Compound  Symmetry  Case  Method  B0 [GPa]  lab value
Zr2S3  P21/m  no spin  DFT-r2SCAN  80  -
ZrFe4Al8  I4/mmm  -  DFT-r2SCAN  128  -
BaPt5Ge2  Immm  -  DFT-r2SCAN  144  -
Hf6N5  C2/m  -  DFT-r2SCAN  250  -
BaCu5As3  Cmcm  -  DFT-r2SCAN  91  -
CsBeAsO4  Pna21  -  DFT-r2SCAN  56  -
InVO2  C2/m  -  r2SCAN+U  138  -
Hf6Co16Si7  Fm-3m  -  DFT-r2SCAN  207  -
Sr3B2N4  Pm-3m  -  DFT-r2SCAN  77  -
LiFeGeO4  R3  -  r2SCAN+U  82  -
HfTi3O8  P2/c  -  r2SCAN+U  216  -
CrVO4-type InPO4  -  -  DFT-r2SCAN  101  bulk modulus 97 GPa (powder, synchrotron XRD in a diamond anvil cell)
Gd5Y3O12  I212121  -  DFT-r2SCAN  144  -
beta-SnTe  -  -  DFT-PBEsol  48  bulk modulus 45.7 GPa (cubic, single crystal, 80 K, from single-crystal elastic constants)
Mg2Cd3TeS4  P21  -  DFT-r2SCAN  55  -
Sr2FeAl3O8  P21  -  DFT-r2SCAN  77  -
Y4MgS7  Cm  -  r2SCAN+rVV10  79  -
HfCoSi3  Cmmm  -  DFT-r2SCAN  168  -
Zn2SnS4  I-42m  -  r2SCAN+rVV10  45  -
Sr2Rh5B4  Fmmm  -  DFT-r2SCAN  162  -
Mg3Ga2Se6  R3  -  DFT-r2SCAN  36  -
Ti5GaSb3  P63/mcm  -  DFT-r2SCAN  124  -
CaMnGe  P4/nmm  -  DFT-r2SCAN  57  -
Ga2Te2S  Imm2  -  r2SCAN+rVV10  31  -